Calculated properties

Calculations on zinc-blende Si0.5Ge0.5 (space group F-43m) with GFN1-xTB (tight binding) yield a shear modulus (Hill average) of 39.16 GPa, a Young's modulus (Hill average) of 100.3 GPa, an energy relative to the Imm2 structure of 12.74 meV/atom, a Poisson's ratio (Hill average) of 0.281 and a Vickers hardness (empirical estimate) of 5.913 GPa. Calculations on WRu (space group P4/mmm) with PET-OMat-S (machine-learned potential) yield a shear modulus (Hill average) of 124.4 GPa, a Young's modulus (Hill average) of 326.7 GPa, an elastic constant C11 of 494.3 GPa, an elastic constant C12 of 134.7 GPa, an elastic constant C13 of 234.3 GPa and an elastic constant C33 of 422.8 GPa. Calculations on cuprite (dicopper oxide) with GGA-PBE (remark: doubtful) yield a shear modulus (Hill average) of 7.37 GPa, a Young's modulus (Hill average) of 21.63 GPa, an elastic constant C11 of 119.4 GPa, an elastic constant C12 of 101.2 GPa, an elastic constant C44 of 6.42 GPa and a Poisson's ratio (Hill average) of 0.466. As measured, it has a shear modulus of 10.3 GPa (single crystal, ultrasonic), a Young's modulus of 30.1 GPa, a C11 of 126.1 GPa (cuprite, 293 K), a C12 of 100.3 GPa (pulse-echo), a C44 of 10.9 GPa (4 K, ultrasonic pulse echo) and a Poisson's ratio of 0.454 (single crystal, ultrasonic). With PET-OMat-S (machine-learned potential), we obtain for tetragonal HfZn2Ga (space group P4/mmm) a shear modulus (Hill average) of 55.38 GPa, a Young's modulus (Hill average) of 140.8 GPa, an elastic constant C11 of 161.7 GPa, an elastic constant C12 of 85.47 GPa, an elastic constant C13 of 68.84 GPa and an elastic constant C33 of 154.0 GPa.